DFT results

formula  symmetry  case  method  remark  result  experiment
KIn2Ga2 (100) surface  I4/mmm, no. 139  d_slab = 4.6 Å  PET-OMAD-S (machine-learned potential)  -  surface energy γ 0.48 J/m2  -
Sn4P3  R-3m, no. 166  -  SCAN  doubtful  DOS within ~0.4 eV of EF 0.289 states/eV per atom  -
Li2TaNbS6  R3, no. 146  -  PBE  -  theoretical band gap 0.86 eV  -
Cd3S2Se  C2  Te substituting for Se, 1 in 4  PBE  -  length of lattice vector a 7.348 Å; b lattice parameter 4.130 Å; c-axis length 9.758 Å; average distance from the impurity site to the 6 nearest atoms 3.194 Å; change in average atomic volume 2.342 %  -
WMoTe4  Pm, no. 6  neutral Te on the Mo site (site 2 of 2), supercell of 24 atoms  vdW-DF-C09  -  DOS within ~0.4 eV of EF 0.382 states/eV per atom  -
ilmenite LiNbO3 (0001) surface  -  d_slab = 9.5 Å  PBE+D2  -  ionization energy 6.74 eV  -
Pd4S  P-421c, no. 114  -  PBE  -  DOS within ~0.2 eV of EF 0.552 states/eV per atom  -
CsKH2F4  I422, no. 97  -  LDA  doubtful: the cell and its end members may not have kept one structure  mixing energy relative to CsHF2 and KHF2 in the I4/mcm structure 32.17 meV per atom  -
HfZrO4  P21/m  -  PBE  -  average volume per atom 11.4 Å³ per atom  -
HfZr3C3N  R3m, no. 160  Na-on-Hf substitution, 1-in-4 replacement  r2SCAN  -  DOS within ~0.4 eV of EF 0.148 states/eV per atom  -
MoC  P63/mmc, no. 194  Sb-on-Mo substitution, 1-in-18 replacement  optB86b-vdW  -  DOS within ~0.4 eV of EF 0.339 states/eV per atom  -
SnSi7  P-43m, no. 215  neutral Si on the Sn site, silicon-rich, 32 atoms/cell  PW91  doubtful: it includes the strain energy of another functional's geometry  formation enthalpy -0.09 eV  -
ZrTiO4  Pnc2, no. 30  neutral vacancy on the Zr sublattice, 24-atom cell, μi = μi(pure element)  PBE  -  formation enthalpy 15.96 eV  -
B2 CoFe  Pm-3m  (110) surface, 7.9 Å film  PBEsol  -  DOS within ~0.2 eV of EF 0.713 states/eV per atom; largest atomic spin magnetic moment 2.833 μB  -
Al2B4P3N3  C2  -  PBEsol  doubtful: the cell and its end members may not have kept one structure  mixing energy relative to AlB2N3 and AlB2P3 in the I-4m2 structure 387.8 meV per atom  -
CuZnSe2 (11-20) surface  R3m, no. 160  d_slab = 5.9 Å  PBE  -  E_vac − EF 5.62 eV  -
MgSiAsP  I212121  -  PBEsol  doubtful  mean clamped-ion dielectric constant 9.562; mean long-wavelength refractive index 3.092  -
VO2  -  (001) film, about 7 Å thick  revPBE  -  DOS within ~0.2 eV of EF 0.441 states/eV per atom; spin polarisation near the Fermi level 97.31 %; largest atomic spin magnetic moment 1.013 μB  -
InGa3Al2P6  R3, no. 146  -  WC  -  theoretical maximum gap around the Fermi energy 1.339 eV; theoretical energy gap between occupied and unoccupied states 1.339 eV  -
rock-salt ZrC  Fm-3m  (001) surface, 14.0 Å film  PBEsol  -  DOS within ~0.2 eV of EF 0.133 states/eV per atom  -
YSc4N5  I4/m  (110) surface, 15.3 Å film  PBEsol  -  ionization energy 3.90 eV  -
GeSiO4 (010) surface  Cmmm, no. 65  d_slab = 9.3 Å  LDA  -  ionization energy 7.88 eV  -
NiAl  R-3m, no. 166  -  PBEsol  -  DOS within ~0.4 eV of EF 0.489 states/eV per atom  -
NiFeSb  R3m, no. 160  neutral vacancy on the Fe sublattice, 24-atom cell, μi = μi(pure element)  PET-OMat-S (machine-learned potential)  doubtful  formation enthalpy -0.54 eV  -
In4TeSe2S  -  2D form  r2SCAN  -  formation energy -0.61 eV atom⁻¹  -
VNiSi  F-43m, no. 216  -  AM05  -  net magnetic moment μ 0.29 μB per atom  -
WMoN2 (100) surface  Imm2, no. 44  d_slab = 4.3 Å  PBEsol  -  DOS within ~0.2 eV of EF 0.680 states/eV per atom  -
TaGe2 (0001) surface  P6222, no. 180  d_slab = 11.2 Å  r2SCAN  -  DOS within ~0.2 eV of EF 0.663 states/eV per atom  -
Te  -  (001) surface slab, approx. thickness 10 Å, Se instead of the outermost Te  PBE+SOC  doubtful  DOS within ~0.2 eV of EF 0.749 states/eV per atom  -
PbO  -  sheet  PBEsol  -  length of lattice vector a 3.972 Å; mean distance to the closest neighbouring atom 2.318 Å; thickness between the outermost atoms 2.389 Å; mean Pb–neighbor distance (4 nearest neighbors) 2.318 Å  -
InAlPSb (11-20) surface  P3m1, no. 156  d_slab = 4.3 Å  PBE  -  conduction band minimum below the vacuum level 3.73 eV  -
face-centered cubic Sc  -  -  PBE  -  Voigt-Reuss-Hill Poisson ratio ν_VRH 0.319; aggregate compressional wave velocity VP 5.186 km s⁻¹; polycrystalline transverse sound velocity 2.676 km s⁻¹; θD from the mean sound velocity 306.2 K  Sc (P63/mmc): longitudinal speed of sound 5.57 km/s, transverse speed of sound 3.07 km/s (polycrystal, transducer transit time), Debye temperature 360 K (compiled low-temperature limit); Sc (hcp, α, P63/mmc): Poisson's ratio 0.279 (298 K)